Simulation summary

[PBEsol] Pb4S3Te in Cm: calculated band-gap energy = 0.7 eV
[PBEsol] ordered KCl₀.₅Br₀.₅ in R3̄m, No. 166, biaxially strained by -1% in the (0001) plane (remark: without LO-TO splitting): highest-frequency Γ mode without LO–TO splitting = 158 cm^-1
[PET-OMAD-S (machine-learned potential)] GaSbP₆ in R3m, No. 160, biaxially strained by +1% in the (0001) plane: E_strained − E_unstrained = 1.415 meV/atom, ⟨σ∥⟩ (tension positive) = 1.171 GPa
[PBEsol] Mn₃LaSi₂ in P6/mmm, No. 191, ferromagnetically ordered: magnetic moment per atom = 0.9 μB/atom
[PBEsol] Hf2TiNiSi4 in Pm: enthalpy of formation = -0.6 eV atom⁻¹
[PBE] GeO2 in I-4m2: a-axis lattice constant = 9.109 angstrom, unit-cell parameter c = 5.121 angstrom, density ρ = 3.271 g cm⁻³, average nearest-neighbor distance = 1.766 angstrom, minimum nearest-neighbour distance for Ge = 1.763 angstrom [experiment: GeO2 (amorphous, vitreous): density 3.637 g/cm³ (298 K)]
[PET-OMat-S (machine-learned potential)] CuMgPI in P4/mmm, No. 123: second-order elastic constant C44 = 22.23 GPa, Poisson's ratio (Hill) = 0.393
[r2SCAN] CoAg2Cu in Pmm2, at 3 GPa: average DOS within approximately ±0.2 eV of the Fermi level = 0.363 states/eV per atom, avg. Fermi velocity vF = 6.059 10⁵ m/s, spin polarisation near the Fermi level = -30.15 %, max. atomic spin moment ms = 2.001 Bohr magnetons
[HSE06] In2Ga2S3Te, sheet: EA = 4.1 eV
[r2SCAN] ScN (scandium(III) nitride) in Fm3̄m, No. 225, constrained to the InN lattice: Hill-averaged shear modulus GH = 123.9 GPa, Young's modulus (Voigt–Reuss–Hill average) = 285.7 GPa, second-order elastic constant C11 = 247.5 GPa, second-order elastic constant C12 = 81.96 GPa, second-order elastic constant C44 = 162.4 GPa
[SevenNet-0 (machine-learned potential)] Hg₂AsI in P3m1, No. 156: volume per atom = 31 Å³/atom
[PBEsol] rocksalt zinc telluride in Fm3̄m, No. 225: volume per atom = 23 Å³/atom [experiment: ZnTe (F-43m): volume 28.22 Å³/atom (diffraction)]
[PBEsol] CuAlO2 in R-3m: enthalpy of formation = -1.8 eV atom⁻¹
[rev-vdW-DF2] SnGe2Si5 in P3m1, +1.6% biaxial strain in the (0001) plane: average DOS within approximately ±0.2 eV of the Fermi level = 0.111 states/eV per atom
[LDA] B1 silver monochloride, +0.75% uniaxial deformation along [110]: volume per atom = 19 Å³/atom [experiment: unstrained AgCl (Fm-3m): volume 21.33 Å³/atom (diffraction)]
[MACE-MPA-0 (machine-learned potential)] Co₉Fe₂Mn in P4/mmm, No. 123: lowest zone-center optical phonon frequency (negative if imaginary) = 100.4 cm^-1